First-principles data

| Compound | Space group | Case | Method | Remark | Result | experiment |
|---|---|---|---|---|---|---|
| BaSrIrMg intermetallic | R3m | +2.4% equibiaxial strain in (0001), other strain components zero | DFT-PBEsol | - | density of states within about 0.2 eV of the Fermi energy 0.744 states/eV per atom; elastic strain energy 10.49 meV atom⁻¹; mean in-plane stress (negative in compression) 1.920 GPa | - |
| rubidium potassium iodide (Rb4KI5) | Immm | - | DFT (LDA) | doubtful: it includes the strain energy of another functional's geometry | heat of formation -1.77 eV/atom | - |
| Ti4TaCrSi4 | P3m1 | - | DFT-PBEsol | - | magnetic moment 0.11 μB per atom | - |
| rubidium bismuth niobium selenide (RbBi2NbSe6) | C2/m | - | DFT-HSE06 | - | calculated E_gap 0.65 eV | - |
| Ti2Cu3 | I4/mmm | - | mBEEF | - | density of states within about 0.2 eV of the Fermi energy 0.548 states/eV per atom; electron spin polarization in an energy window around EF -18.32 %; largest atomic spin magnetic moment 0.479 Bohr magnetons | - |
| HfCuSi2 | P4/nmm | - | SevenNet-l3i5 (machine-learned potential) | - | Hill shear modulus 67.79 GPa; Young's modulus E in the Hill approximation 175.8 GPa; elastic stiffness c11 221.0 GPa; elastic stiffness c12 125.0 GPa; elastic stiffness c13 105.2 GPa; elastic stiffness c33 191.3 GPa | - |
| HgCdZnSe3 | Imm2 | - | DFT-r2SCAN | - | lowest optical-branch frequency at the BZ center (negative for an imaginary mode) 24.36 1/cm | - |
| CoIr4Zn | P4/mmm | - | rVV10 | - | aggregate compressional wave velocity VP 4.832 km s⁻¹; polycrystalline transverse sound velocity 2.670 km s⁻¹; elastic Debye temperature θD 365.7 K | - |
| molybdenum monocarbide (MoC) | P63/mmc | - | MACE-MPA-0 (machine-learned potential) | - | mean atomic volume 11.8 Å^3/atom | - |
| Fe2Pt2CuNi2 intermetallic | C2/m | - | DFT-r2SCAN | - | magnetic moment 1.15 μB per atom | - |
| Sc3VRu4 intermetallic | R-3m | - | PBEsol+DMFT | - | max. long-lived d moment (PM state) 0.116 Bohr magnetons; max. instantaneous d moment 1.824 Bohr magnetons; quasiparticle mass enhancement 1/Z 1.119 | - |
| TiMo3Si2C6 | P3m1 | - | DFT-PBEsol | - | mean atomic volume 11.8 Å^3/atom | - |
| Sr2CoO2ClI | I4mm | - | DFT-PBEsol | - | magnetic moment 0.32 μB per atom | - |
| InAl7As7P | Cm | under biaxial strain of +3% in the (100) plane | DFT-r2SCAN | - | longest P bond length in the first coordination shell 2.565 angstrom; strain perpendicular to the (100) plane -1.414 % | - |
| C7H11NO4 | P21 | P = 1 GPa | rVV10 | - | lowest optical-branch frequency at the BZ center (negative for an imaginary mode) 39.11 1/cm | - |
| TiTa4Hf5 intermetallic | P4/mmm | - | DFT-PBEsol | - | lowest optical-branch frequency at the BZ center (negative for an imaginary mode) -33.18 1/cm | - |
| strontium palladium oxide (SrPd4O8) | R-3m | - | DFT-r2SCAN | - | ρ_calc 5.421 g/cm^3; nearest-neighbor distance averaged over all atoms 2.081 angstrom; cell parameter a 6.200 angstrom; length of lattice vector c 17.70 angstrom; mean distance d_avg of the 6 nearest atoms from the Pd site 2.062 angstrom | - |
| TiNi3 intermetallic | Fm-3m | - | DFT (LDA) | - | density of states within about 0.2 eV of the Fermi energy 0.787 states/eV per atom; average band velocity magnitude at EF 2.699 10⁵ m/s | - |
| La2SiBr2 | P-3m1 | - | PET-OMAD-S+D3(BJ) (machine-learned potential) | - | heat of formation -1.45 eV/atom | - |
| Sr2Pt3AuGa4 intermetallic | P-4m2 | - | DFT-r2SCAN | - | cell parameter a 4.479 angstrom; length of lattice vector c 10.08 angstrom; ρ_calc 10.15 g/cm^3; nearest-neighbor distance averaged over all atoms 2.706 angstrom; shortest Pt–neighbor distance in the first coordination shell 2.511 angstrom; longest Pt bond length in the first coordination shell 2.576 angstrom | - |
| C28H16N2 | C2/c | - | HSE06+D3 | doubtful: two programs disagree under rVV10 | length of lattice vector c 7.366 angstrom | a = 11.053, b = 23.965, c = 7.263 Å (190 K, on the paper's own axes) |
| potassium molybdenum bromide (KMoBr6) | R-3m | - | HSEsol | - | calculated E_gap 0.93 eV | - |
| CsCrAs2S7 | C2 | - | PBEsol+SOC | not the ground state | magnetic moment 0.27 μB per atom | - |
| sulfur dioxide (SO2) | Aea2 | uniaxially strained by +0.8% along [100] | HSE06+D3 | - | calculated lowest direct band-gap energy E_dir 5.183 eV; median optical transition energy 11.69 eV | - |
| AgCu5 intermetallic | P2/m | - | DFT-PBEsol | - | lowest optical-branch frequency at the BZ center (negative for an imaginary mode) 73.77 1/cm | - |
| fcc copper | - | uniaxially strained by +1.5% along [001] | DFT (LDA) | - | density of states within about 0.2 eV of the Fermi energy 0.288 states/eV per atom; average band velocity magnitude at EF 11.17 10⁵ m/s; elastic strain energy 0.755 meV atom⁻¹; applied uniaxial stress (σ > 0 for tension) 1.455 GPa | - |
| FeTeBr | R3m | - | rVV10 | not the ground state | mean atomic volume 24.6 Å^3/atom | - |
| Ca4AsS2Cl | I4/mmm | - | WC | - | K0 51 GPa | - |
| C16H48Ge4Al2P2 | P-1 | - | r2SCAN+D3(BJ) | doubtful | orientationally averaged effective hole mass (harmonic average) 3.344 mₑ | - |
| MgPtNiIn intermetallic | F-43m | P = 6 GPa | DFT-HSE06 | - | calculated E_gap 0.00 eV | - |
| uranium nitride chloride (UNCl) | P4/nmm | uniaxially strained by +1% along [001] | optB86b-vdW+U+SOC | - | magnetic moment 0.50 μB per atom | - |
| Co4ZnGa3 intermetallic | R-3m | - | DFT-r2SCAN | - | mean atomic volume 11.4 Å^3/atom | - |